[PBE+D3(BJ)] trigonal WMoS4 (P-3m1, #164), +0.5% biaxial strain parallel to (0001): strain along the (0001) plane normal = -0.163 %
[PBE+D3(BJ)] tetragonal Sb2S2Te (I4/mmm, #139), external pressure of 4.5 GPa: cell volume per atom = 23.0 A^3/atom
[DFT-PBE] hexagonal WMoSe4 (P-6m2, #187), same cell size and shape as WMoS4: computed bandgap = 0.43 eV [lab value: Mo0.5W0.5Se2 (monolayer, P63/mmc): optical gap 1.57 eV (monolayer, 300 K, photoluminescence)]
[TPSS] BiSbS3, 2D sheet: electron affinity = 4.27 eV
[revTPSS] tetragonal Sr3HfZr2O9 (P4/mmm, #123), +2% uniaxial deformation along [001]: cell volume per atom = 14.4 A^3/atom
[DFT-PBE] tetragonal LaRhGe3 (I4mm, #107), +2% biaxial (001) strain at constant perpendicular cell length: mean density of states in a window of roughly ±0.2 eV centred on EF = 0.369 states/eV per atom, strain energy Es = 10.38 meV atom⁻¹, average in-plane normal stress (+ tensile, − compressive) = 4.013 GPa
[LAK] lanarkite-type Pb2MoO5, uniaxial ε_[010] = +2%, ε⊥ = 0: hole effective mass mh* harmonically averaged over directions = 2.273 m0
[DFT-PBEsol] cubic MgIn3 (Pm-3m, #221): mean density of states in a window of roughly ±0.2 eV centred on EF = 0.390 states/eV per atom, average band velocity magnitude at EF = 12.78 10⁵ m/s, isotropic shear modulus μ (Hill approximation) = 9.38 GPa, VRH-averaged elastic modulus E = 26.33 GPa, elastic stiffness constant C11 = 54.84 GPa, elastic stiffness constant C12 = 40.96 GPa